DFT results

| crystal | symmetry | functional | volume [Å³/atom] | experiment |
|---|---|---|---|---|
| AlNi₂Y₂ | Immm, No. 71 | DFT (PBEsol) | 18 | - |
| HfOTe | P3m1, No. 156 | DFT (PBEsol) | 19 | - |
| Co₃MnSi₄ | R3, No. 146 | PET-OMat-S (machine-learned potential) | 11 | - |
| Nb₂TiHf₃N₆ | C2/m, No. 12 | DFT (PBE) | 11 | - |
| In₄Ni | Ccce, No. 68 | DFT (PBE) | 24 | - |
| SrSi₂ | P4₃32, No. 212 | r2SCAN meta-GGA | 23 | volume = 23.26 Å³/atom (diffraction) |
| MoSTe | R3m, No. 160 | r2SCAN+D3(BJ) | 21 | - |
| YSc2AlN4 | Pmm2 | DFT (PBEsol) | 11 | - |
| Al₃Ga₃Ni₂Pt₂ | Pm, No. 6 | DFT-LDA | 14 | - |
| VTiTaHfSi₈ | Cm, No. 8 | PET-MAD-S 1.6 (machine-learned potential) | 14 | - |
| ilmenite SnCdO₃ | R3̄, No. 148 | PBE+D3(BJ) | 13 | - |
| W₂NbO₈ | Amm2, No. 38 | PET-OMat-S (machine-learned potential) | 12 | - |
| GdFeO3-type RuSrO₃ | - | MACE-MPA-0 (machine-learned potential) | 13 | volume = 12.08 Å³/atom (diffraction) |
| hexagonal Laves phase Cr₂Ta | - | PET-OMat-S (machine-learned potential) | 14 | volume = 14.11 Å³/atom (diffraction) |
| PbSn₃Se₄ | Pm3̄m, No. 221 | PET-OMat-S (machine-learned potential) | 28 | - |
| AlIn₂BSb₄ | Pmm2, No. 25 | DFT (PBEsol) | 29 | - |
| Ga₅P₄As | Cm, No. 8 | DFT (PBEsol) | 21 | - |
| B2 AlNi | - | EAM (force field) | 11 | volume = 11.96 Å³/atom (diffraction) |
| Ti4C3N | R-3m | PET-MAD-S 1.6 (machine-learned potential) | 10 | - |
| Ga₄P₃As | Pmm2, No. 25 | DFT (PBE) | 21 | - |
| AlB₃P₄ | P4̄3m, No. 215 | PBE+D3(BJ) | 14 | - |
| ZrHfPbBaO₆ | Pmmm, No. 47 | DFT (PBEsol) | 14 | - |
| zinc-blende SnGe | - | DFT (PBEsol) | 29 | - |
| wurtzite CdTe | P63mc | PET-OMat-S (machine-learned potential) | 36 | CdTe (F-43m): volume = 34.01 Å³/atom (diffraction) |